Computed values

1. LaNi2Zn5, (010)-cut slab, roughly 7 angstroms thick, using the ordered phase's crystallographic axes, outermost zinc atoms replaced by mercury: DFT-HSE06 calculated band gap E_g 0.0 eV
2. BaSrLa2CoTe2O12 in R3: LDA+U calculated band gap E_g 3.0 eV
3. CaZn3In in Fmm2: DFT-PBEsol cell volume per atom 20 Å3/atom
4. ordered In0.2Ga0.8Sb(010) surface in Imm2, thickness t = 10.9 Å: DFT-PBEsol E_vac − E_VBM 4.4 eV
5. Sc2IrPt in Cmmm, neutral Pt vacancy, 32-atom cell, from the pure elements: DFT-PBEsol defect formation energy 1.9 eV
6. CdI2-type HfSe2, substitutional Mo on the Hf site (MoHf), 1 out of 9: DFT (LDA) (remark: doubtful: the moment doesn't fit the electron count, so bands are partly filled on this k-mesh) total spin moment m_s of the cell 0.803 μB, largest single-site spin moment (m_max) 0.532 μB
7. Cs6AlSb3(010) surface in P2_1/m, thickness t = 12.9 Å: DFT-PBEsol γ_surf 0.2 J/m^2
8. Zr2AuAg in P4/mmm: EAM (force field) G_Hill 25.77 GPa, polycrystalline Young's modulus (Hill) 72.31 GPa, c11 178.1 GPa, c12 86.82 GPa, c13 114.7 GPa, c33 132.2 GPa
9. MgZrIrAl in F-43m, Ga substituting for Al, 25% Ga: DFT-HSE06 lattice constant a 6.401 Å, average of the 8 shortest interatomic distances from the doping site 2.779 Å, relative variation of the volume per atom -0.117 %
10. Fe3Si in P6_3/mmc: DFT (LDA) D(E) averaged from about 0.4 eV below to about 0.4 eV above E_F 0.977 states/eV per atom, spin polarization P close to the Fermi level -14.46 %, largest single-site spin moment (m_max) 1.916 μB; vs measured: Fe3Si (DO3 ordered, Fm-3m): ordered moment 1.35 μB (for Fe, polarized neutron diffraction)
11. BaMgAuZn(11-20) surface in R3m, thickness t = 4.7 Å: DFT-r2SCAN γ_surf 0.7 J/m^2
12. L10 VIr in P4/mmm, substitutional Mo on the Ir site (Mo_Ir), 1 out of 16: DFT-HSE06 substitutional energy 0.7 eV
13. SnPS3, substitutional Tl on the Sn site (TlSn) in a sheet, 25% Tl substitution: vdW-DF (remark: doubtful) E_vac − E_VBM 5.6 eV
14. Zr5O8 in R-3m: DFT-r2SCAN cell volume per atom 13 Å3/atom
15. RuB(010) surface in Immm, thickness t = 4.9 Å: DFT-r2SCAN γ_surf 3.2 J/m^2
16. SrNiGe2 in Cmmm, (100) surface, 6.2 Å film: DFT-PBEsol workfunction 3.7 eV
17. SrCaAuP in Cm: DFT-r2SCAN θ_D^el 172.2 K
18. Ruddlesden–Popper Sr3Ti2O7 in I4/mmm, substitutional Mg on the Ti site (MgTi), 1 out of 8: optB88-vdW (remark: doubtful: it includes the strain energy of another functional's geometry) substitutional energy 6.1 eV
19. MgTi2Mo in P4/mmm, (110) surface, 6.8 Å film: DFT-r2SCAN workfunction 4.2 eV
20. RbMgCrF6 in P312: DFT-PBEsol (remark: without LO-TO splitting) top zone-centre optical mode 541 cm⁻¹
21. Mg2Cu3Ga in P6_3/mmc: DFT-r2SCAN cell volume per atom 15 Å3/atom
22. NbMn4In in F-43m: DFT-r2SCAN D(E) averaged from about 0.4 eV below to about 0.4 eV above E_F 0.589 states/eV per atom, spin polarization P close to the Fermi level -14.59 %, largest single-site spin moment (m_max) 3.848 μB
23. FeCoAs in P31m, substitutional Ir on the Co site (IrCo), 1 out of 9: optB88-vdW D(E) averaged from about 0.4 eV below to about 0.4 eV above E_F 0.925 states/eV per atom, spin polarization P close to the Fermi level -57.13 %, total spin moment m_s of the cell 19.72 μB, largest single-site spin moment (m_max) 2.195 μB
24. ordered Al0.4Ga0.6P in Imm2: DFT-HSE06 reciprocal of the direction-averaged inverse hole effective mass 0.274 m_0